Simulation summary

In experiments on Mn2La2O3Se2 (I4/mmm), the ordered moment is 4.223 μB (for Mn, 12 K, time-of-flight neutron powder diffraction). r2SCAN meta-GGA predicts that tetragonal Mn<sub>2</sub>La<sub>2</sub>O<sub>3</sub>Se<sub>2</sub> (I4/mmm) has a maximum atom-resolved spin moment of 4.112 μ_B.
PBEsol+SOC gives BaCoAsO6 (P312) (on the lattice of BaRhAsO6) a maximum atom-resolved spin moment of 1.236 μ_B and a highest atom-resolved orbital moment m<sub>L</sub> in absolute value of 0.042 μ_B.
DFT (PBEsol) gives ZnCrP2O7 (P1) (remark: doubtful) a maximum atom-resolved spin moment of 3.181 μ_B.
r2SCAN meta-GGA predicts that MnBeZn2O4 (I-42m) (-2.4% uniaxial strain along [110], other dimensions held) has a maximum atom-resolved spin moment of 4.147 μ_B, an elastic strain energy of 4.755 meV/atom and an axial stress under uniaxial loading (tensile positive) of -6.024 GPa.
HSE06 hybrid DFT predicts that VTe2 (P-6m2) (+2% biaxial strain in the (0001) plane) has a maximum atom-resolved spin moment of 1.516 μ_B.
MS2 gives KRuF6 (R-3) a maximum atom-resolved spin moment of 2.143 μ_B.
DFT (PBEsol) predicts that trigonal Co<sub>2</sub>BaF<sub>6</sub> (P-31m) (+1.6% axial strain in the [11-20] direction) has a maximum atom-resolved spin moment of 2.627 μ_B, an elastic strain energy of 0.406 meV/atom and an axial stress under uniaxial loading (tensile positive) of 0.547 GPa.
HSE12s gives ErSeF (P4/nmm) (on the lattice of ErSF) a maximum atom-resolved spin moment of 2.852 μ_B.
MS0 predicts that tetragonal AgTbTe<sub>2</sub> (P-42<sub>1</sub>m) has a maximum atom-resolved spin moment of 5.770 μ_B.
HSE06 hybrid DFT predicts that rhombohedral PtNiF<sub>6</sub> (R-3) (+1.5% biaxial strain parallel to (10-10), zero out-of-plane strain) has a maximum atom-resolved spin moment of 1.807 μ_B, an elastic strain energy of 1.966 meV/atom and a mean in-plane normal stress in the tension-positive convention of 1.621 GPa.
B1WC gives Ba2RuInO6 (Fm-3m) (+1.5% biaxial strain in the (111) plane, other dimensions held) (remark: not the ground state) a maximum atom-resolved spin moment of 2.034 μ_B.
HSE06 hybrid DFT predicts that RuAlCl6 (R-3m) (+2% uniaxial strain along [0001], other dimensions held) (remark: not the ground state) has a maximum atom-resolved spin moment of 0.875 μ_B.
r²SCAN+rVV10 gives Cu2MnSiSe4 (I-42m) (+0.8% biaxial strain in the (001) plane) a maximum atom-resolved spin moment of 4.417 μ_B, an elastic strain energy of 0.670 meV/atom and a mean in-plane normal stress in the tension-positive convention of 0.632 GPa.
HSE06 hybrid DFT predicts that monoclinic RhRb<sub>4</sub>O<sub>4</sub> (C2/m) has a maximum atom-resolved spin moment of 1.537 μ_B.
rSCAN gives monoclinic VHfSi<sub>2</sub>O<sub>7</sub> (C2) a maximum atom-resolved spin moment of 2.638 μ_B.
Experimentally, unstrained Ni2SiO4 (Pnma) has an ordered moment of 2.03 μB (for Ni, 2 K, neutron powder diffraction). HSE06 hybrid DFT predicts that gamma-nickel orthosilicate (biaxial ε<sub>∥</sub> = -1.6%, (110) plane) has a maximum atom-resolved spin moment of 1.737 μ_B, an elastic strain energy of 6.013 meV/atom and a mean in-plane normal stress in the tension-positive convention of -6.548 GPa.